crystal & space group & method & remark & magnetic moment per atom [Bohr magnetons per atom] & observed \\
\hline
NiPd & No. 166 & r2SCAN & - & 0.58 & - \\
Cu$_{16}$Al$_{15}$SbSe$_{16}$S$_{16}$ & No. 5 & HSEsol & - & 0.00 & - \\
FeCoB2 & Pmn21 & r2SCAN & - & 0.33 & - \\
Th$_5$Ru$_{19}$P$_{12}$ & No. 189 & r2SCAN & - & 0.00 & - \\
LaIr$_4$In$_6$ & No. 121 & r2SCAN & - & 0.00 & - \\
Cd$_5$TeS$_4$ & No. 119 & r2SCAN & - & 0.00 & - \\
Ti$_3$Pd$_7$ & No. 123 & r2SCAN & - & 0.00 & - \\
Rb$_5$DyO$_4$ & No. 59 & r2SCAN & 4f moments left out & 0.00 & - \\
Cr$_3$Al$_2$B$_4$ & No. 71 & r2SCAN & - & 0.00 & - \\
Bi$_3$Cd$_5$O$_{12}$ & No. 189 & r2SCAN & - & 0.00 & - \\
BaSn$_3$O$_4$ & No. 190 & r2SCAN & - & 0.00 & - \\
AgSi$_{15}$B$_8$P$_8$ & No. 5 & r2SCAN & - & 0.00 & - \\
PtGeSe & Pca21 & r2SCAN+rVV10 & - & 0.00 & - \\
Ba$_{24}$YSc$_{23}$O$_{60}$ & No. 6 & r2SCAN & - & 0.00 & - \\
Sr$_{15}$CaCo$_8$Nb$_8$O$_{48}$ & No. 8 & r2SCAN+U & - & 0.00 & - \\
Mg$_3$Ga$_2$S$_6$ & No. 166 & r2SCAN & - & 0.00 & - \\
YScSe$_3$ & No. 63 & r2SCANh & - & 0.00 & - \\
CaNi$_2$SiP & No. 129 & r2SCAN & - & 0.00 & - \\
NaTlBaO$_3$ & No. 15 & r2SCAN & - & 0.00 & - \\
MnSnTeO$_6$ & No. 150 & HSE06 & the magnetic order is undecided & 0.00 & saturation moment per atom = 0.5444 μB (chiral trigonal, MnSb2O6 type, powder, 2.5 K, pulsed-field magnetisation) \\
Cs$_3$GaO$_3$ & No. 12 & PBEsol & - & 0.00 & - \\
Ir2BeGa & Fm-3m & r2SCAN & - & 0.00 & - \\
Ga$_2$Te$_5$ & No. 87 & r2SCAN+rVV10 & - & 0.00 & - \\
IrN2 & P21/c & r2SCAN+rVV10 & - & 0.00 & - \\